DFT results

DFT-r2SCAN gives CuHg2GaTe3S [#8] (+1.2% biaxial strain in the (001) plane) (remark: without LO-TO splitting) a highest zone-center phonon of 283 cm-1.
SevenNet-0 (machine-learned potential) gives Cs2AuI [#166] (remark: without LO-TO splitting) a highest zone-center phonon of 52 cm-1.
DFT-PBEsol predicts that V6CO2 [#162] (remark: without LO-TO splitting) has a highest zone-center phonon of 758 cm-1.
DFT (LDA) gives chalcopyrite AgInSe2 (-4.5% uniaxial strain along [110]) (remark: without LO-TO splitting) a highest zone-center phonon of 216 cm-1. In the lab, unstrained AgInSe2 (I-42d) shows a highest zone-centre phonon of 219 cm⁻¹ (single crystal, polarised far-infrared reflectivity at room temperature).
DFT-r2SCAN predicts that VCrNi8 [#83] (remark: without LO-TO splitting) has a highest zone-center phonon of 284 cm-1.
DFT-PBEsol gives ordered MgAs0.5P3.5 [#1] (remark: without LO-TO splitting) a highest zone-center phonon of 471 cm-1.
DFT-PBEsol gives ordered TiSi0.5Ge1.5 [#156] (on the lattice of Sn2SiGe3) (remark: without LO-TO splitting) a highest zone-center phonon of 321 cm-1.
SevenNet-l3i5 (machine-learned potential) gives CaLaNi2Si4 [#38] (remark: without LO-TO splitting) a highest zone-center phonon of 398 cm-1.
DFT-HSE06 predicts that B19 TiPd (-1.2% biaxial strain in the (100) plane) (remark: without LO-TO splitting) has a highest zone-center phonon of 251 cm-1.
DFT-r2SCAN gives GaPO2Se2 [P1] (remark: without LO-TO splitting) a highest zone-center phonon of 1019 cm-1.
DFT-r2SCAN predicts that RbYS2 [#194] (+2.25% biaxial strain in the (10-10) plane) (remark: without LO-TO splitting) has a highest zone-center phonon of 308 cm-1.
DFT-PBEsol gives Hf4PbGeAs6 [#121] (remark: without LO-TO splitting) a highest zone-center phonon of 256 cm-1.